Calculated properties

We ran rev-vdW-DF2 on AuIn₂Pd₂ (P3m1) (remark: doubtful: it includes the strain energy of another functional's geometry) and found that its ΔEf is -0.36 eV atom⁻¹.

When GaInO₃ (R3c) (+1.5% equibiaxial strain in (0001)) is calculated with PBEsol, the volume per atom is 11.2 Å³/atom. Measurements on unstrained GaInO3 (P63/mmc) find a volume of 11.42 Å³/atom (diffraction).

We ran PBE on rhenium tetraboride (Immm) ((010) biaxial strain, ε∥ = +2.25%, ε⊥ = 0) and found that its average DOS within approximately ±0.2 eV of the Fermi level is 0.223 states/eV per atom, its energy difference ΔE with respect to the unstrained lattice is 19.59 meV atom⁻¹ and its avg. in-plane stress (+ = tension) is 16.49 GPa.

When a sheet of WS2 (+1.6% biaxial strain in its plane) is calculated with WC, the energy difference ΔE with respect to the unstrained lattice is 8.015 meV atom⁻¹ and the average in-plane stress (tensile positive) is 2.700 N/m.

We ran vdW-DF-cx on In₂N₅Sc₃ (R3̄m) and found that its orientationally averaged effective hole mass (harmonic average) is 0.410 m_e.

When Nb₂S₃Te (P3m1) is calculated with PBE+D3(BJ), the volume per atom is 20.2 Å³/atom.

We ran SevenNet-0 (machine-learned potential) on In₃PSb₂ (I4̄m2) and found that its volume per atom is 33.0 Å³/atom.

When GeSiTa₆ (Pm3̄) (+2% equibiaxial strain in (001)) is calculated with r²SCAN+rVV10, the average DOS within approximately ±0.2 eV of the Fermi level is 0.929 states/eV per atom.

We ran LAK on CGeSiSn (Pm) (-1% equibiaxial strain in (010)) and found that its average DOS within approximately ±0.2 eV of the Fermi level is 0.286 states/eV per atom.

We ran rVV10 on Mo₃ReS₆Se₂ (Cm) and found that its volume per atom is 19.2 Å³/atom.

We ran WC on HfN₂Zr (P3̄m1) (ordered, space group P3̄m1, 25% unlike pairs) and found that its average DOS within approximately ±0.4 eV of the Fermi level is 0.267 states/eV per atom.

When antiperovskite InNSc₃ (Pm3̄m) is calculated with PBEsol, the total DOS at the Fermi energy is 0.457 states/eV per atom, the polycrystalline shear modulus in the Voigt-Reuss-Hill approximation is 88.97 GPa, the Young's modulus E in the Hill approximation is 212.2 GPa, the elastic constant C11 is 234.3 GPa, the elastic constant C12 is 55.45 GPa and the elastic constant C44 is 88.66 GPa.